Calculated properties

At the PBE0@PBE level, a nanosheet of HfZrS4 [C2/m, #12] (2L) shows a calculated electronic band gap of 2.6 eV.
According to PBE, the (0 1 0) face of BaScGeSi [Amm2, #38] (thickness t = 8.5 Å) has a calculated electronic band gap of 0.0 eV.
According to HSE06, a sheet of BiSbSeTe2 [R3m] (3 layers) has a calculated electronic band gap of 0.5 eV.
At the PBEsol level, BaCaPd4As4 [I4/mmm] shows a calculated electronic band gap of 0.0 eV.
According to PBEsol, the (11-20) surface of SrGe2 [P-3m1] (10.3 Å film) has a calculated electronic band gap of 0.0 eV.
At the HSE06 level, a nanosheet of BiSbI5Br shows a calculated electronic band gap of 3.0 eV.
According to HSE06@PBE, a nanosheet of alpha-germanium selenide [Pnma, #62] (number of layers: 1) has a calculated electronic band gap of 1.7 eV. In the lab, GeSe (Pnma) shows a band gap of 1.26 eV (nanostructure, 4 layers, diffuse reflectance).
At the PBE0 level, InGaN2 [R-3m, #166] shows a calculated electronic band gap of 2.2 eV. As measured, In0.5Ga0.5N (alloy, wurtzite, P63mc) has a band gap of 1.75 eV (film, 295 K, optical absorption).